Crystal  Symmetry  System  Functional  Cell volume per atom [Å^3/atom]  measured
K2CaBeF6  Fm-3m  -  r2SCAN0  12.6  -
Gd3CuO6  P-1, #2  -  DFT (r2SCAN)  13.4  -
K2MgCd3Bi4  P-4m2, #115  -  DFT (r2SCAN)  32.5  -
PbLuAgF6  P312, #149  -  hybrid DFT (HSE06)  18.1  -
LiBeB3N4  Pm, #6  -  r2SCANh  9.8  -
TlLaSe2  P6_3/mmc, #194  -  HSEsol  31.2  -
Cs2ScBr5  P4/mmm, #123  -  r2SCAN+rVV10  38.9  -
Sc3NiCuSi  P2_1/m, #11  non-spin-polarized  DFT (r2SCAN)  17.6  -
Sc2CrWO6  R32, #155  -  DFT (r2SCAN)  11.2  -
Th3SiN  Cmcm  -  DFT (r2SCAN)  23.4  -
Bi4Te2O9Br2  P4mm, #99  -  r2SCAN+rVV10  16.6  -
Na2CdSiS4  Pmn21  -  DFT (r2SCAN)  24.4  -
TaReSi  Ima2  -  DFT-PBE  15.1  -
CrTaCl7  P4_2/mmc, #131  -  r2SCAN+rVV10  27.0  -
UMoC2  Pnma, #62  -  DFT-PBE  12.5  volume = 12.54 Å³/atom (diffraction)
MoCoSi  Pnma, #62  -  DFT (r2SCAN)  12.4  -
scotlandite (lead sulfite)  -  -  r2SCAN+rVV10  14.4  volume = 14.77 Å³/atom (diffraction)
RaAg2S2  I4/mmm, #139  -  HSEsol  22.6  -
RbMnHfF7  Cmcm, #63  -  r2SCAN+U  15.1  -
KPt4As  Cmcm, #63  -  DFT (r2SCAN)  20.0  -
Lu2Fe3Ga  P6_3/mmc, #194  -  DFT (r2SCAN)  16.3  -
Cs2AgYCl6  Fm-3m, #225  -  r2SCAN+rVV10  30.0  -
Sr2NiRhO6  I4/m, #87  -  DFT (r2SCAN)  11.9  -
UFeSi  Pnma  -  DFT (r2SCAN)  16.5  volume = 16.23 Å³/atom (diffraction)
RbNdZnTe3  Cmcm  -  DFT-PBE  37.5  -
HgPt2S3  P-3m1, #164  -  DFT (r2SCAN)  19.4  -
rocksalt sodium hydride  -  -  DFT (r2SCAN)  13.8  volume = 14.53 Å³/atom (diffraction)
NaMoS2  P-1, #2  -  DFT (r2SCAN)  17.3  -
LiFeSi  Pmmn  no spin  DFT (r2SCAN)  12.6  -
CsMn2CuAs2  P4/nmm, #129  -  r2SCAN+rVV10  22.0  -
LiMgH3  R3c, #161  -  DFT (r2SCAN)  9.4  -
LiCaAlAs2  P3m1, #156  -  DFT (r2SCAN)  21.1  -